Calculated properties

Within vdW-DF2, WV3Se7Te (P3m1) (remark: doubtful: it includes the strain energy of another functional's geometry) is found to have a formation energy from the elements of -0.38 eV/atom.
TaV3C4 (Pm-3m) was studied in r²SCAN, where its formation energy from the elements equals -0.58 eV/atom.
ZrTiSiGe (Pm) was studied in PET-OMAD-S (machine-learned potential), where its formation energy from the elements equals -0.60 eV/atom.
MoSnTe<sub>4</sub> (P2/m) was studied in MS2 (remark: doubtful: it includes the strain energy of another functional's geometry), where its formation energy from the elements equals -0.08 eV/atom.
Within PBE+D3, BiSbSe<sub>2</sub> (P3m1) (remark: doubtful: it includes the strain energy of another functional's geometry) is found to have a formation energy from the elements of -0.24 eV/atom.
SnTiSr<sub>2</sub>O<sub>6</sub> (P4mm) was studied in PBE (remark: doubtful: it includes the strain energy of another functional's geometry), where its formation energy from the elements equals -2.57 eV/atom.
Within revPBE, ScBiO<sub>3</sub> (Pm-3m) (remark: doubtful: it includes the strain energy of another functional's geometry) is found to have a formation energy from the elements of -1.85 eV/atom.
Within LAK, Cu<sub>5</sub>In<sub>3</sub>O<sub>4</sub> (C2) (remark: doubtful: it includes the strain energy of another functional's geometry) is found to have a formation energy from the elements of -0.64 eV/atom.
SnCuO<sub>3</sub> (C2/m) was studied in PBEsol, where its formation energy from the elements equals -1.13 eV/atom.
Mo<sub>4</sub>S<sub>7</sub>Se (R3m) was studied in PBEsol (remark: doubtful: it includes the strain energy of another functional's geometry), where its formation energy from the elements equals -0.70 eV/atom.
InScYN<sub>3</sub> (P-3m1) (P-3m1 ordered phase, 0% dissimilar pairs) was studied in LDA (remark: doubtful: it includes the strain energy of another functional's geometry), where its formation energy from the elements equals -1.40 eV/atom.
Within LAK, CsCl-type RuHf is found to have a formation energy from the elements of -0.95 eV/atom. Measurements on RuHf (Pm-3m) find a formation enthalpy of -184 kJ/mol (by calorimetry).